{"compound": "monoclinic In2O3 (indium(III) oxide)", "space_group": "#12", "system": "at 10 GPa", "experiment": "In2O3 (R-3c) at ambient pressure: volume 12.61 Å³/atom (diffraction)", "method": "DFT (PBEsol)", "volume [Å³ per atom]": 12}